Computed values

Formula, Symmetry, Theory, Atomic volume [Å3/atom], lab value
orthorhombic CoRuB2, "Cmcm, #63", r2SCAN, 8.6, -
rhombohedral Sn5Sb2, "R-3m, #166", rev-vdW-DF2, 29.4, -
tetragonal PaFeC2, "P4/nmm, #129", r2SCAN, 11.9, -
tetragonal zinc arsenide, "P-42_1m, #113", r2SCAN, 19.4, Zn3As2 (Pn-3m): volume = 19.61 Å³/atom (diffraction)